With Boltzmann equation in PET-MAD, on a structure that the potential relaxed and DFT didn't, we obtain for MgZnS₂ (space group R3m) (temperature: 300, grain: 20) a mean lattice thermal conductivity in grains of 20 nm at 300 K by the Boltzmann equation in a learned potential of 4.79 W/(m K).

Calculations on Ni₂(PO₄)F (space group Cc) with r²SCAN yield a bulk modulus of 137 GPa.

Calculations on In4GaN5 (space group Pna21) with r2SCAN+rVV10 yield an energy of formation of -0.25 eV per atom.

Calculations on La₇Mo₇O₃₀ (space group P1̄) with r2SCAN+U yield an energy of formation of -2.84 eV per atom.

Calculations on Li₂BaW₂O₈ (space group C2/c) with r²SCAN yield a shear modulus of 15 GPa and a Young's modulus of 40 GPa.

Calculations on PbMnBO₄ (space group Pnma) (temperature: 300) with Boltzmann equation in PET-OMat, on a structure that the potential relaxed and DFT didn't yield a share of the lattice thermal conductivity that is tunnelling between modes at 300 K by the Boltzmann equation in a learned potential of 11.63 %, a share of the heat-carrying phonons' scattering that is by four-phonon collisions at 300 K by the Boltzmann equation in a learned potential of 5.9 %, a free path beyond which half of the heat is carried at 300 K by the Boltzmann equation in a learned potential of 25.1 nm, a lattice thermal conductivity along a at 300 K by the Boltzmann equation in a learned potential of 1.89 W/(m K), a lattice thermal conductivity along b at 300 K by the Boltzmann equation in a learned potential of 2.73 W/(m K) and a lattice thermal conductivity along c at 300 K by the Boltzmann equation in a learned potential of 2.79 W/(m K).

With r²SCAN, we obtain for TiN (space group P6₃/mmc) a net moment of 0.00 μB per atom.

As measured, PbHfO3 (perovskite, Pbam) has a band gap of 3.4 eV (optical measurement). With HSE, we obtain for PbHfO₃ (space group R3̄) a calculated least direct gap of 4.85 eV, a density of 7.37 g/cm³ and an energy above competing phases of 35 meV/atom.

Experiment gives ZrW2O8 (P213) a highest zone-centre phonon of 1030 cm⁻¹ (powder, 298 K, Raman). Calculations on cubic ZrW₂O₈ (space group P2₁3) with r²SCAN (remark: without LO-TO splitting) yield a top optical phonon of 1036 cm⁻¹.

With r2SCAN+rVV10, we obtain for MgCd₃Sb₄ (space group Pc) a bulk modulus of 48 GPa.

With r2SCAN+D4, with independent particles, we obtain for NbW2B3 (space group Cmcm) a film's extinction coefficient k at 248 nm of 2.46 and a film's refractive index n at 248 nm of 2.87.

Experimentally, CuO (tenorite, C2/c) has a formation enthalpy of -157.3 kJ/mol (298 K). With r2SCAN+U, we obtain for CuO (space group P1̄) an energy of formation of -0.78 eV per atom.

With r²SCAN, we obtain for the (011) surface of GaSiPN4 (space group I212121) an ionization potential of 6.20 eV.

With r²SCAN, we obtain for Ba₂C₆N (space group P3̄m1) a bulk modulus of 109 GPa.

With phonons alone in r2SCAN, at 300 K, we obtain for ErNiZnSi₂ (space group I4̄m2) a mean free path of electrons at 300 K of 17.3 nm.

With r2SCAN+U, we obtain for Ni5Ti3O12 (space group R3) a shear modulus of 93 GPa and a Young's modulus of 241 GPa.

Calculations on ScSe (space group P63/mmc) with r²SCAN yield a bulk modulus of 87 GPa.

With r²SCAN, we obtain for a (213̄0)-oriented delta-AuSn surface (space group P6₃/mmc) a surface energy of 0.68 J/m².

With r2SCAN+U, we obtain for Pt₂VO₆ (space group P4₂/mnm) a largest atomic moment of 0.87 μB, a magnetisation of 0.00 T and a lead of parallel spins over the best other order of -10 meV per magnetic atom.

With HSE, we obtain for Na₃Co₃Ge₄O₁₄ (space group Cm) a calculated band gap of 4.70 eV.

Experimentally, Sr2Pb (Pnma) has a volume of 38.47 Å³/atom (diffraction). Calculations on Sr₂Pb (space group P6̄2m) with r²SCAN yield a volume of 39.5 Å³ per atom.

With r2SCAN+rVV10, we obtain for RbBeP (space group P6₃/mmc) a net moment of 0.00 μB per atom.

Calculations on a (101̄2)-oriented CrHfAsO₆ surface (space group P3̄1c) with r2SCAN+U yield a surface energy of 1.37 J/m².

Calculations on Li2Ti3Pd2AuIn3 (space group I4mm) with HSEsol yield a density of 8.17 g/cm³ and an energy above competing phases of 76 meV/atom.

Calculations on Cs₂Hf(O₂)F₄ (space group C2) with r2SCAN+rVV10 yield a bulk modulus of 27 GPa.

With r2SCAN+U, we obtain for Tl₄TiSnO₆ (space group P2₁/m) a bulk modulus of 21 GPa.

Calculations on Ba4ZrAs4 (space group P21/c) with r²SCAN yield an energy of formation of -1.36 eV per atom.

With r²SCAN, we obtain for TiTa₂O₆ (space group P4₂/mnm) a shear modulus of 93 GPa and a Young's modulus of 244 GPa.

With r2SCANh, we obtain for Si3Se (space group Cmcm) a volume of 22.6 Å³ per atom.

With r²SCAN, we obtain for Mg₃AlN₃ (space group R3m) a net moment of 0.00 μB per atom.

With r2SCAN+rVV10, we obtain for Cu₈H (space group P3̄m1) a net moment of 0.00 μB per atom.

With phonons alone in r2SCAN, at 300 K, we obtain for DyCu₂Ga₃ (space group P6/mmm) a mean free path of electrons at 300 K in r2SCAN of 9.8 nm.